Simulation summary

B1 AlN, palladium on the aluminum site (Pd_Al), 1/27 substitution by PBEsol -> substitutional energy 6.08 eV
TlGeF2Br (P2_1/m), two-dimensional crystal, 3-layer by HISS+SOC (remark: doubtful: the cell may not be fully relaxed) -> calculated lowest direct band-gap energy E_dir 3.712 eV
CrGaSe3 (P21/m), sheet, 2 layers by BEEF-vdW -> net magnetic moment μ 0.60 μ_B/atom
WC-type TaN, arsenic on the nitrogen site (As_N), 1/18 substitution by PBEsol -> substitutional energy 5.26 eV
Co7Pt (Fm-3m) by SCAN (remark: doubtful: it includes the strain energy of another functional's geometry) -> heat of formation -0.11 eV atom⁻¹
HgZn2Se3 (Cc), (010) face, slab thickness = 12.3 Å by HSE03 -> calculated E_gap 1.78 eV
orthorhombic LuFeO3 (Pnma) by r²SCAN+rVV10 -> max. atomic spin moment ms 4.067 Bohr magnetons [observed: LuFeO3 (P63cm): ordered moment 2.84 μB (for Fe, at 6 K, by neutron diffraction, on a bulk sol-gel sample)]
FrRb2TaTe4 (I-42m), (001) surface, 9.2 Å film by PET-MAD-S 1.6+D3(BJ) (machine-learned potential) -> specific surface energy 0.19 J/m²
Ru3Ir2NiAl2 (P4/mmm) by HISS -> electronic density of states near the Fermi level (within about 0.2 eV) 0.451 states/eV per atom
Ag2CuSnTe4 (I-42m), neutral tin-on-copper antisite defect (Sn_Cu), 32-atom simulation cell, with respect to the elemental phases by BEEF-vdW (remark: doubtful: it includes the strain energy of another functional's geometry) -> formation enthalpy 0.53 eV
TiCoSi4 (R-3m), Ni substituting for Si (6-fold site), 1 in 16 by optPBE-vdW (remark: doubtful: it includes the strain energy of another functional's geometry) -> substitutional energy 0.43 eV
Mg5Ga4Al4 (I4/m) by BEEF-vdW (remark: doubtful: it includes the strain energy of another functional's geometry) -> heat of formation -0.06 eV atom⁻¹
alpha-UO3 (P-3m1), neutral U vacancy, 36-atom cell by HSE06 -> calculated energy separation between the highest filled and lowest empty states 2.296 eV, net μ_spin per cell 6 Bohr magnetons, max. atomic spin moment ms 0.640 Bohr magnetons
MgPd2Ag6 (C2/m), (001) surface, 12.0 Å film by PBEsol -> electronic density of states near the Fermi level (within about 0.2 eV) 0.313 states/eV per atom
Si4C (C2), phosphorus on the silicon site (P_Si) (site 4 of 5), 1/32 substitution by LDA -> calculated largest eigenvalue gap in the neighborhood of the Fermi level 0.436 eV, calculated energy separation between the highest filled and lowest empty states 0.000 eV [observed: Si0.8C0.2 (alloy, amorphous): band gap 2.0 eV (film, plasma-deposited from SiH4 and C2H4)]
ZrSe2 (P-6m2), sheet, 2 layers by r²SCAN+D3(BJ) -> VBM depth below vacuum 5.86 eV [observed: ZrSe2 (P-3m1): ionisation energy 6.12 eV (single crystal, (001) face, photoemission)]